DFT results

| formula | symmetry | system | experimental value | functional | remark | result |
|---|---|---|---|---|---|---|
| trigonal Pb3S2Se | P-3m1 | - | - | HSE06@PBE | - | calculated widest DOS gap near the Fermi level EF 0.585 eV; calculated ε(lowest unoccupied) − ε(highest occupied) 0.585 eV |
| trigonal NaLi2H3 | P-3m1 | Mg on the Na site, substituted fraction x = 1/9 | - | GGA-PBE | - | calculated widest DOS gap near the Fermi level EF 3.646 eV; calculated ε(lowest unoccupied) − ε(highest occupied) 0.000 eV |
| ZrPtS2Se2 | - | I substituting for S (next to 1 Pt and 2 Zr) in a sheet, 25% I | - | GGA-PBEsol | - | calculated widest DOS gap near the Fermi level EF 0.290 eV; calculated ε(lowest unoccupied) − ε(highest occupied) 0.000 eV |
| monoclinic ordered Hf0.5Zr0.5Br4 | P2 | neutral vacant Br site (site 4 of 4), 30-site supercell | - | HSE06@PBE | - | calculated widest DOS gap near the Fermi level EF 2.806 eV; calculated ε(lowest unoccupied) − ε(highest occupied) 1.100 eV; net spin magnetic moment per cell 1 μ_B; largest local magnetic moment (spin contribution) 0.305 μ_B |
| B2AlN3 | P3m1 | Si substituting for B (site 2 of 4), 25% Si | - | r2SCANh | - | calculated widest DOS gap near the Fermi level EF 2.592 eV; calculated ε(lowest unoccupied) − ε(highest occupied) 0.388 eV; net spin magnetic moment per cell 1 μ_B; largest local magnetic moment (spin contribution) 0.141 μ_B |
| Cu2GaAlO4 | P-3m1 | Cd substituting for Cu, under -3% of biaxial strain in the (0001) plane, 1 in 8 | undoped CuAl0.5Ga0.5O2 (alloy, R-3m): band gap = 2.84 eV (optical absorption) | r2SCANh | - | calculated widest DOS gap near the Fermi level EF 1.208 eV; calculated ε(lowest unoccupied) − ε(highest occupied) 0.355 eV; net spin magnetic moment per cell 0.994 μ_B; largest local magnetic moment (spin contribution) 0.186 μ_B |
| hexagonal WSi2 | - | Mo on the W site, substituted fraction x = 1/9 | WSi2 (hexagonal, P6222): band gap = 0.4 eV (film, from temperature dependence of resistivity, resistivity versus temperature) | HSE | - | calculated widest DOS gap near the Fermi level EF 0.458 eV; calculated ε(lowest unoccupied) − ε(highest occupied) 0.458 eV |
| trigonal ordered In0.75Ga0.25Se | P3m1 | Al on the Ga site, substituted fraction x = 1/4 | - | PBE+D3(BJ) | - | calculated widest DOS gap near the Fermi level EF 0.427 eV; calculated ε(lowest unoccupied) − ε(highest occupied) 0.427 eV |
| monoclinic SiGeN2O | P21 | - | - | GGA-PBE | - | calculated widest DOS gap near the Fermi level EF 3.876 eV; calculated ε(lowest unoccupied) − ε(highest occupied) 3.876 eV |
| monoclinic ordered In0.4Al0.6As0.4Sb0.6 | Cm | neutral Al-on-In antisite (next to 1 As and 3 Sb), 30-site supercell | - | HSE06@PBE | - | calculated widest DOS gap near the Fermi level EF 1.245 eV; calculated ε(lowest unoccupied) − ε(highest occupied) 1.245 eV |
| Ga4Se3S | P3m1 | Zn substituting for Ga (site 4 of 4), 1 in 16 | - | PBE+D3(BJ) | doubtful | calculated widest DOS gap near the Fermi level EF 0.725 eV |
| tetragonal ZnIn2S4 | I41/amd | Ga on the Zn site, substituted fraction x = 1/4 | undoped ZnIn2S4 (phase not stated): band gap = 2.6 eV (single crystal, photoelectric measurements) | r²SCAN | - | calculated widest DOS gap near the Fermi level EF 1.435 eV; calculated ε(lowest unoccupied) − ε(highest occupied) 0.000 eV |
| zinc-blende InP | F-43m | neutral In vacancy, 32-atom cell | undoped InP (zinc blende, F-43m): band gap = 1.34 eV (300 K) | GGA-PBE | doubtful: the moment doesn't fit the electron count, so bands are partly filled on this k-mesh | calculated widest DOS gap near the Fermi level EF 0.362 eV; calculated ε(lowest unoccupied) − ε(highest occupied) 0.000 eV |
| rutile-type CoF2 | - | - | - | LDA+U | doubtful | calculated widest DOS gap near the Fermi level EF 3.046 eV |
| orthorhombic Pb3ZrTi2O9 | Cmm2 | Sb on the Ti site, substituted fraction x = 1/4 | - | HSE | - | calculated widest DOS gap near the Fermi level EF 1.497 eV; calculated ε(lowest unoccupied) − ε(highest occupied) 1.007 eV; net spin magnetic moment per cell 1 μ_B; largest local magnetic moment (spin contribution) 0.114 μ_B |
| tetragonal ordered Hf0.5Zr0.5O2 | I41/a | - | - | HSE06@PBE | - | calculated widest DOS gap near the Fermi level EF 6.298 eV; calculated ε(lowest unoccupied) − ε(highest occupied) 6.298 eV |
| MgPb3O4 | P4mm | neutral O vacancy (2-fold site), 32-atom cell | - | rev-vdW-DF2 | - | calculated widest DOS gap near the Fermi level EF 0.824 eV; calculated ε(lowest unoccupied) − ε(highest occupied) 0.656 eV |
| hexagonal ordered GaSe0.5S0.5 | P-6m2 | - | - | HSE03 | - | calculated widest DOS gap near the Fermi level EF 1.718 eV; calculated ε(lowest unoccupied) − ε(highest occupied) 1.718 eV |
| monoclinic Cs6InAs3 | P21/m | - | - | HSE | - | calculated widest DOS gap near the Fermi level EF 1.129 eV; calculated ε(lowest unoccupied) − ε(highest occupied) 1.129 eV |
| MoSSe | P-1 | - | MoSSe (P3m1): optical gap = 1.78 eV (film, 1 layer, 0 K, photoluminescence of the neutral exciton) | PBE0 | - | calculated widest DOS gap near the Fermi level EF 2.023 eV; calculated ε(lowest unoccupied) − ε(highest occupied) 2.023 eV |
| LiNbO3-type ZnTiO3 | R3c | Al substituting for Zn, 25% Al | undoped ZnTiO3 (R-3): band gap = 3.1 eV | HSE | - | calculated widest DOS gap near the Fermi level EF 3.752 eV; calculated ε(lowest unoccupied) − ε(highest occupied) 0.305 eV; net spin magnetic moment per cell 1 μ_B; largest local magnetic moment (spin contribution) 0.574 μ_B |
| rhombohedral ordered Cd0.5Zn0.5S0.5Se0.5 | R3m | neutral Cd-on-Zn antisite, 28-site supercell | Cd0.5Zn0.5S0.5Se0.5 (wurtzite, P63mc): band gap = 2.43 eV (film, 300 K, optical transmission) | DFT-LDA | - | calculated widest DOS gap near the Fermi level EF 0.962 eV; calculated ε(lowest unoccupied) − ε(highest occupied) 0.962 eV |
| β-Si3N4 | P63/m | neutral O interstitial, 28-atom cell | undoped Si3N4 (amorphous): band gap = 5.0 eV (stoichiometric) | PBE+D3(BJ) | - | calculated widest DOS gap near the Fermi level EF 3.798 eV; calculated ε(lowest unoccupied) − ε(highest occupied) 3.798 eV |
| anti-Ruddlesden–Popper Ca4Bi2O | - | - | - | DFT-LDA | - | calculated widest DOS gap near the Fermi level EF 0.701 eV; calculated ε(lowest unoccupied) − ε(highest occupied) 0.701 eV |
| orthorhombic ordered CuIn0.5Ga0.5O2 | Pmma | neutral vacant Cu site (site 2 of 2), 32-site supercell | - | r2SCAN+D3(BJ)-ATM | - | calculated widest DOS gap near the Fermi level EF 0.959 eV; calculated ε(lowest unoccupied) − ε(highest occupied) 0.000 eV |
| InGaN2 | P-4m2 | neutral In vacancy, under -0.5% of biaxial strain in the (001) plane (on the ordered crystal's own axes), 32-atom cell | In0.5Ga0.5N (alloy, wurtzite, P63mc): band gap = 1.75 eV (film, 295 K, optical absorption) | r²SCAN | - | calculated widest DOS gap near the Fermi level EF 0.206 eV; calculated ε(lowest unoccupied) − ε(highest occupied) 0.206 eV |
| MgSiO3 | R32 | neutral Mg-on-Si antisite, 40-atom cell | undoped MgSiO3 (enstatite, Pbca): band gap = 8.8 eV (300 K, normal-incidence specular reflectance) | r²SCAN | - | calculated widest DOS gap near the Fermi level EF 5.785 eV; calculated ε(lowest unoccupied) − ε(highest occupied) 0.000 eV |
| HfSn3O8 | C222 | - | - | DFT-LDA | - | calculated widest DOS gap near the Fermi level EF 2.438 eV; calculated ε(lowest unoccupied) − ε(highest occupied) 2.438 eV |
| monoclinic ordered Ta0.75Nb0.25NO | Cm | C on the N site (next to 1 Nb and 1 Ta), C doping level: 25% | - | GGA-PBEsol | - | calculated widest DOS gap near the Fermi level EF 1.036 eV; calculated ε(lowest unoccupied) − ε(highest occupied) 0.000 eV |
| trigonal Li2MnN2 | P-3m1 | - | - | GGA-PBEsol | - | calculated widest DOS gap near the Fermi level EF 0.255 eV; calculated ε(lowest unoccupied) − ε(highest occupied) 0.255 eV |
| tetragonal ordered Ge0.5Si2.5N4 | I-4 | - | - | MS2 | - | calculated widest DOS gap near the Fermi level EF 3.930 eV; calculated ε(lowest unoccupied) − ε(highest occupied) 3.930 eV |
| trigonal GaAl2N3 | P3m1 | neutral vacant Al site (site 4 of 4), 48-site supercell | GaAl2N3 (alloy, P63mc): band gap = 4.87 eV (film, optical transmittance and reflectance) | GGA-PBE | - | calculated widest DOS gap near the Fermi level EF 1.701 eV; calculated ε(lowest unoccupied) − ε(highest occupied) 0.000 eV |